Compound & Space group & Functional & Result & experiment \\
\hline
TiGeNbTe$_4$ & P2$_1$/c & r²SCAN+rVV10 & atomic volume 26.4 Å^3/atom & - \\
Cu$_3$MnRh$_4$O$_9$ & P-6m2 & r²SCAN+U & modulus of rigidity (G) 49 GPa; elastic modulus 135 GPa & - \\
CoGaSb2 (cobalt gallium antimonide) & #1 & r²SCAN+rVV10 & ΔH$_f$ -0.08 eV/atom & - \\
Ba2GeO3 & Pm & r2SCAN & net magnetization 0.00 μB per atom & - \\
Nb$_4$Cu$_3$ & P6/mmm & r2SCAN & ρ$_{calc}$ 8.78 g/cc; cohesive energy 5.33 eV/atom; density of states at the Fermi energy 0.833 per eV per atom & - \\
Sc3Mn3Al7Si5 & P63/mmc & r2SCAN & ρ$_{calc}$ 3.95 g/cc; cohesive energy 4.37 eV/atom; density of states at the Fermi energy 0.139 per eV per atom & - \\
CuGaO2 & P-6m2 & r²SCAN+U & atomic volume 10.4 Å^3/atom & CuGaO2 (R-3m): volume 11.32 Å³/atom (diffraction) \\
Sr2ZnGeS5 & #64 & r2SCAN & ΔH$_f$ -1.42 eV/atom & - \\
Si$_2$S$_5$ & Cmcm & r²SCAN+rVV10 & ρ$_{calc}$ 2.01 g/cc; energy relative to competing phases 112 meV per atom; cohesive energy 4.11 eV/atom & - \\
zinc-blende manganese mononitride & - & PBEsol & atomic volume 9.3 Å^3/atom & - \\
Al2WO5 & P-1 & r2SCAN & ρ$_{calc}$ 6.24 g/cc; energy relative to competing phases 70 meV per atom; cohesive energy 6.46 eV/atom; density of states at the Fermi energy 0.08 per eV per atom & - \\
manganese monoboride (MnB) & Cmcm & r2SCAN & ΔH$_f$ -0.46 eV/atom & MnB (Pnma): formation enthalpy -75.31 kJ/mol (298 K) \\